compound  symmetry  case  measured  method  remark  result
GaHg2AgSe4  Ama2  -  -  PET-OMat-S (machine-learned potential)  -  θ_D^el 169.3 K
TiRb2F5  Immm  (010) surface, 15.8 Å film  -  HSE06 hybrid DFT  -  largest local magnetic moment (spin contribution) 0.787 μ_B
dicalcium cuprate (Ca2CuO3)  Immm  substitutional platinum impurity at the copper site (PtCu), 20% Pt  -  r2SCAN-L  doubtful: the average over energy may be far from the value at the Fermi level itself, and can even change the other way  D(E) averaged from about 0.4 eV below to about 0.4 eV above E_F 0.115 states/eV per atom
Mg2LaPt2  P4/mmm  neutral Pt-on-La antisite, 30-atom cell  -  r2SCAN meta-GGA  -  D(E) averaged from about 0.4 eV below to about 0.4 eV above E_F 0.437 states/eV per atom
HgTl2SiTe4  I-42m  (001) surface, 7.0 Å film  -  r2SCAN meta-GGA  -  calculated energy band gap 0.0 eV
CuFrO2  Cmcm  -  -  HSE06 hybrid DFT  -  calculated energy band gap 3.0 eV
SrCuBiS3  P21/m  -  -  HSE06 hybrid DFT  -  calculated minimum direct band gap 1.923 eV
dititanium carbide (Ti2C)  Pnma  (100) surface, 5.0 Å film  -  HSE06 hybrid DFT  doubtful: it includes the strain energy of another functional's geometry  specific surface energy 2.7 J/m^2
RbCsTe3  Cc  substitutional arsenic impurity at the tellurium site (AsTe) (5-fold site), 1 in 18  -  PET-OMat-S (machine-learned potential)  -  substitutional energy 0.6 eV
ordered CaGa1.5Al0.5  Cm  -  -  HSE06 hybrid DFT  doubtful: it includes the strain energy of another functional's geometry  E_f -0.5 eV atom⁻¹
nickel(IV) oxide (NiO2)  R-3m  freestanding sheet, 4 layers  -  TASK  -  ionization potential (IP) 8.5 eV
Hf2Nb3TiC6  C2/m  (100) surface, 4.8 Å film  -  HSE06 hybrid DFT  -  D(E) averaged from about 0.2 eV below to about 0.2 eV above E_F 0.269 states/eV per atom
2H-metallic silver  -  palladium at a substitutional site (PdAg), 1 in 36  -  HSE03  -  D(E) averaged from about 0.4 eV below to about 0.4 eV above E_F 0.263 states/eV per atom
D019 Ir3W  -  substitutional zinc impurity at the iridium site (ZnIr), 1 in 18  -  r2SCAN+D3(BJ)-ATM  -  D(E) averaged from about 0.4 eV below to about 0.4 eV above E_F 0.544 states/eV per atom
Rb2TeO2F4  -  slab cut parallel to the (110) plane, about 10 Å thick ({10-10} on the underlying hexagonal axes), with Tl for the outermost Rb  -  DFT (PBEsol)  -  EA 3.4 eV
Mo3WSe7Te  Pm  neutral selenium vacancy defect (VSe) (site 7 of 7), 24-atom cell, from the pure elements  -  rVV10  -  ΔE_f 2.8 eV
SrH2O2  Pnma  substitutional barium impurity at the strontium site (BaSr), 1 in 8  -  evGW@r2SCAN  -  calculated width of the largest electronic gap close to E_F 7.298 eV; calculated highest occupied to lowest unoccupied eigenvalue gap 7.298 eV
Al5Ru6W  Cmmm  neutral aluminum vacancy defect (VAl) (site 3 of 3), 36-atom cell  -  HSE06 hybrid DFT  -  D(E) averaged from about 0.4 eV below to about 0.4 eV above E_F 0.468 states/eV per atom
GeSeTe  Pmm2  freestanding sheet, 1 layer  -  r2SCAN+rVV10  doubtful: it includes the strain energy of another functional's geometry  E_f 0.0 eV atom⁻¹
In5Ag  -  slab cut parallel to the (010) plane, about 13 Å thick, with Pb for the outermost In  -  MS0  -  electron work function 3.7 eV
Ag2SiSSe2  Cmc2_1  -  -  PET-OMAD-S (machine-learned potential)  -  θ_D^el 204.2 K
TaSrNO2  I4cm  substitutional sulfur impurity at the nitrogen site (SN), 1 in 8  undoped TaSrNO2 (tetragonal perovskite, I4/mcm): band gap = 2.1 eV (powder, diffuse reflectance)  r2SCAN-L  -  calculated width of the largest electronic gap close to E_F 1.643 eV; calculated highest occupied to lowest unoccupied eigenvalue gap 0.000 eV
La2AsTe  P4/mmm  -  -  r2SCAN+SOC  -  D(E) averaged from about 0.2 eV below to about 0.2 eV above E_F 0.396 states/eV per atom; mean Fermi velocity ⟨v_F⟩ 6.666 10⁵ m/s
tricalcium dinitride (Ca3N2)  C2/m  (100) surface, 12.1 Å film  -  EV93  -  EA 1.8 eV